{"compound": "Cd2HgS2Se", "space_group": "P3m1", "method": "DFT (LDA)", "volume [Å³/atom]": 25.1}
{"compound": "trigonal Cd3Mg2O8Zn3", "space_group": "P3m1", "method": "DFT (LDA)", "volume [Å³/atom]": 13.0}
{"compound": "CuIn2GeO6", "space_group": "P-6m2", "system": "+1.2% biaxial strain in the (0001) plane", "method": "CHGNet 0.3.0 (machine-learned potential)", "volume [Å³/atom]": 12.2}
{"compound": "rhombohedral MgTi", "space_group": "R-3m", "method": "DFT (LDA)", "volume [Å³/atom]": 17.8}
{"compound": "MgZn", "space_group": "R-3m", "system": "at 5 GPa", "method": "MACE-MPA-0 (machine-learned potential)", "volume [Å³/atom]": 17.2}
{"compound": "tetragonal calcium hydride", "space_group": "P4_2/mnm", "system": "under an applied pressure of 16 GPa", "method": "PBE+D3(BJ)", "volume [Å³/atom]": 11.0, "experiment": "CaH2 (Pnma) at ambient pressure: volume = 11.98 Å³/atom (diffraction)"}
{"compound": "Hg4CdSeTe4", "space_group": "I-4", "method": "DFT-PBE", "volume [Å³/atom]": 35.3}
{"compound": "monoclinic BGaInN4Sc", "space_group": "P2/m", "method": "PET-OMat-S (machine-learned potential)", "volume [Å³/atom]": 13.4}
{"compound": "monoclinic CrHf2N3", "space_group": "C2/c", "method": "DFT-PBEsol", "volume [Å³/atom]": 10.6}
{"compound": "orthorhombic ruthenium diboride", "system": "uniaxial strain ε = +1% along [001]", "method": "DFT (r2SCAN)", "volume [Å³/atom]": 9.0, "experiment": "unstrained RuB2 (Pmmn): volume = 8.97 Å³/atom (diffraction)"}
{"compound": "rhombohedral O6PbRu2Sn", "space_group": "R3", "method": "DFT-PBE", "remark": "doubtful: it relaxed to a cell whose proportions differ from the given one's by over 8%", "volume [Å³/atom]": 12.5}
{"compound": "rhombohedral BNbSi2", "space_group": "R3m", "system": "+3% (0001) biaxial strain", "method": "DFT-PBEsol", "volume [Å³/atom]": 14.1}
{"compound": "hexagonal lanthanum scandate", "space_group": "P6_3/mmc", "method": "DFT-PBEsol", "volume [Å³/atom]": 14.8, "experiment": "LaScO3 (Pnma): volume = 13.31 Å³/atom (diffraction)"}
{"compound": "rhombohedral Al2NP", "space_group": "R3m", "method": "DFT-PBEsol", "volume [Å³/atom]": 14.9}
{"compound": "R8 tin", "space_group": "R-3", "method": "DFT-PBEsol", "volume [Å³/atom]": 30.2, "experiment": "Sn (I41/amd): volume = 27.06 Å³/atom (298 K, diffraction)"}
{"compound": "rhombohedral RhRu", "space_group": "R-3m", "method": "DFT-PBE", "volume [Å³/atom]": 13.9}
{"compound": "trigonal AlCu2InO4", "space_group": "P-3m1", "system": "-1.5% (10-10) biaxial strain", "method": "SevenNet-l3i5 (machine-learned potential)", "volume [Å³/atom]": 12.0}
{"compound": "rocksalt cadmium sulfide", "method": "rSCAN", "volume [Å³/atom]": 20.2, "experiment": "CdS (F-43m): volume = 24.81 Å³/atom (diffraction)"}
{"compound": "hexagonal CNa6Te", "space_group": "P-6m2", "method": "DFT-PBE", "volume [Å³/atom]": 25.9}
{"compound": "tetragonal B2CuNaTe4", "space_group": "I422", "system": "under an applied pressure of 4 GPa", "method": "PET-MAD-S 1.6 (machine-learned potential)", "volume [Å³/atom]": 20.5}
{"compound": "hexagonal CoGeV", "space_group": "P6_3/mmc", "method": "DFT-PBE", "volume [Å³/atom]": 12.6}
{"compound": "SnGe2C", "space_group": "P-6m2", "method": "PW91", "volume [Å³/atom]": 20.6}
{"compound": "trigonal AlIn5N6", "space_group": "P31m", "method": "PET-OMat-S (machine-learned potential)", "volume [Å³/atom]": 15.0}
{"compound": "hexagonal hafnium carbide", "space_group": "P-6m2", "method": "DFT-PBE", "volume [Å³/atom]": 13.2}